Computed values

Task: estimate the LDA result for triclinic NiTa2Cl12 [P-1] (-1.2% [100] uniaxial strain).
Answer: calculated electronic band gap 0.70 eV

Q: What does EAM (force field) give for tetragonal AgPtAu6 [I4/mmm] ((110) biaxial strain, ε = +2.25%)?
A: The elastic strain energy is 8.918 meV/atom and the average in-plane normal stress (+ tensile, − compressive) is 3.786 GPa.

Task: estimate the r²SCAN+rVV10+SOC result for tetragonal Y2RuZnC [P4/mmm].
Answer: DOS near E_F (about ±0.2 eV) 0.268 states/eV per atom

Q: What does PBEsol give for rhombohedral chromium diboride [R-3m] ((10-10) biaxial strain, ε = +2.4%)?
A: The average volume per atom is 8.0 Å³/atom.
Experimentally, unstrained CrB2 (P6/mmm) has a volume of 7.82 Å³/atom (diffraction).

Q: What does r²SCAN+rVV10 give for trigonal HfTiSe2Te2 [P3m1] (at a pressure of 1.5 GPa)?
A: The average volume per atom is 25.4 Å³/atom.

Q: What does PBEsol+DMFT give for orthorhombic IrCo3Ni [Imm2] ((010) biaxial strain, ε = +1%)?
A: The maximum long-time d-shell magnetic moment in the paramagnetic phase is 0.885 μ_B, the max. d-shell μ_inst is 1.643 μ_B and the quasiparticle mass enhancement 1/Z is 2.029.

Q: What does HSE06+D3 give for triclinic C2H6N10S2 [P-1] (remark: doubtful: two programs disagree under rVV10)?
A: The electron effective mass is 2.63 m₀.

Task: estimate the LDA result for trigonal BaIrPtO6 [P312] (+1% biaxial (0001) strain at constant perpendicular cell length).
Answer: magnetization M 0.10 Bohr magnetons per atom

Q: What does HSE06 give for AuInS2 [P42/m] (remark: doubtful: two programs disagree under PBEsol)?
A: The unit-cell parameter a is 6.330 Å.

Task: estimate the optB88-vdW result for tetragonal FeCoPt4Ni4 [P4mm].
Answer: magnetization M 0.86 Bohr magnetons per atom

Task: estimate the r2SCAN result for orthorhombic In5Sb3S3 [Pmm2] (lattice fixed to that of In5As3S3).
Answer: reflectance R at λ = 589 nm 31.66 %, refractive index at 589 nm 3.524, k at 589 nm 0.398, refractive index at 193 nm 1.254 and k at 193 nm 2.164

Task: estimate the HSE06 result for trigonal Ga6NP5 [P3m1].
Answer: calculated minimum vertical band gap 0.427 eV

Task: estimate the HSE06 result for tetragonal Fe3Co4Si [I4/mmm].
Answer: C13 139.2 GPa, C33 315.5 GPa, C44 154.4 GPa, maximum site-projected spin moment 3.344 μ_B, Poisson's ratio from the Hill-averaged bulk and shear moduli 0.241 and longitudinal sound speed in the polycrystalline material 6.821 km s⁻¹

Task: estimate the HSE06 result for monoclinic silver aluminum telluride [Cm].
Answer: calculated electronic band gap 0.00 eV
In experiments on AgAlTe2 (chalcopyrite, I-42d), the band gap is 2.27 eV (direct).

Q: What does PBEsol give for monoclinic Hf5CrN6 [C2/m] (remark: not the ground state)?
A: The theoretical density is 12.94 g/cc, the average nearest-neighbor distance is 2.187 Å, the unit-cell parameter a is 5.452 Å, the unit-cell edge length b is 9.450 Å, the cell length c is 5.442 Å and the lattice angle β of the conventional cell is 109.7 °.

Task: estimate the HSE06 result for triclinic Sr2ScRuO6 [P-1] (lattice fixed to that of Sr2LaRuO6).
Answer: calculated electronic band gap 2.07 eV

Task: estimate the HSE06 result for orthorhombic Sc6S2OSe6 [Imm2].
Answer: calculated minimum vertical band gap 3.384 eV

Q: What does r2SCAN give for tetragonal MgHf3N4 [I4/mmm]?
A: The unit-cell parameter a is 4.464 Å, the cell length c is 8.975 Å, the theoretical density is 11.44 g/cc, the average nearest-neighbor distance is 2.227 Å, the d_min(Mg–first shell) is 2.218 Å and the longest center-to-vertex distance in the Mg coordination polyhedron is 2.232 Å.

Task: estimate the HSE06 result for orthorhombic Hg4SnSe2Te3 [Imm2].
Answer: calculated electronic band gap 0.00 eV

Task: estimate the r2SCAN result for Sc3Ru2Ga [P4/mmm] (+2% biaxial strain in the (001) plane).
Answer: DOS near E_F (about ±0.2 eV) 0.457 states/eV per atom, elastic strain energy 8.620 meV/atom and average in-plane normal stress (+ tensile, − compressive) 3.904 GPa

Task: estimate the HSE06 result for hexagonal Ti4CdSiC2 [P-6m2] (remark: without LO-TO splitting).
Answer: highest phonon wavenumber at q = 0 (without LO–TO splitting) 656 cm-1

Task: estimate the GLLB-SC result for TlZnCdBO3Cl2 [R3] (at 0.5 GPa).
Answer: calculated minimum vertical band gap 6.483 eV

Task: estimate the PBEsol result for tetragonal Li2InGaS4 [I-42m] (remark: doubtful).
Answer: directionally averaged hole effective mass (harmonic mean) 0.611 m₀

Task: estimate the PBEsol result for tetragonal Co9ZnGa2 [P4/mmm] (at a pressure of 12 GPa).
Answer: average volume per atom 10.5 Å³/atom

Q: What does PBEsol give for monoclinic Ti4CoNiAl5 [Pm] ((010) biaxial strain, ε = -2%) (remark: doubtful)?
A: The elastic strain energy is 9.567 meV/atom.

Task: estimate the r²SCAN0 result for LiLuTe2 [R-3m].
Answer: calculated minimum vertical band gap 4.106 eV

Task: estimate the r2SCAN result for tetragonal Sc2Ru4GaIn [P4/mmm].
Answer: formation energy per atom -0.38 eV atom⁻¹

Task: estimate the r2SCAN result for orthorhombic Ta6V2Au [Immm].
Answer: DOS near E_F (about ±0.2 eV) 0.848 states/eV per atom

Task: estimate the HSE06 result for rhombohedral LiYbTe2 [R-3m] (remark: without LO-TO splitting).
Answer: highest phonon wavenumber at q = 0 (without LO–TO splitting) 214 cm-1

Task: estimate the HSE06 result for tetragonal Zn3NbAu4 [P4/mmm].
Answer: average volume per atom 16.3 Å³/atom

Q: What does HSE06 give for orthorhombic vanadium monotelluride [Cmcm] (+2% biaxial (001) strain at constant perpendicular cell length)?
A: The maximum site-projected spin moment is 2.455 μ_B.

Q: What does r2SCAN give for tetragonal VAg3 [I4/mmm] (remark: not the ground state)?
A: The magnetization M is 0.82 Bohr magnetons per atom.